DFT results

- PdAu in R-3m, +1.2% uniaxial strain along [1-100]: DFT-PBE volume 16.8 Å³/atom
- SiGe in P3m1, at 4 GPa: GLLB-SC theoretical smallest direct gap 1.012 eV
- 1T-tin diselenide, -2% biaxial strain in the (0001) plane: MACE-MPA-0+D3(BJ) (machine-learned potential) (remark: without LO-TO splitting) highest zone-center phonon frequency 221 cm-1
- AlBN$_{2}$ in Cm, +1% biaxial strain in the (001) plane, other dimensions held: PET-OMat-S (machine-learned potential) energy relative to the unstrained cell 2.859 meV/atom, mean in-plane stress, positive in tension 5.062 GPa
- FePb2TaO6 in Pmna: DFT (LDA) (remark: not the ground state; doubtful: it includes the strain energy of another functional's geometry) formation energy -2.16 eV/atom
- elpasolite-type Cs$_{2}$AgInF$_{6}$: DFT-PBEsol mean electron effective mass 0.42 m_e
- ScPb$_{2}$NbO$_{6}$ in Amm2, -1% biaxial strain in the (100) plane: DFT (LDA) theoretical band gap 2.76 eV; vs measured: unstrained ScPb2NbO6 (alloy, Pm-3m): band gap 3.2 eV (optical absorption edge)
- Mg$_{6}$ZnO$_{7}$ in C2/m, -1% biaxial strain in the (100) plane: DFT-PBEsol mean electron effective mass 0.34 m_e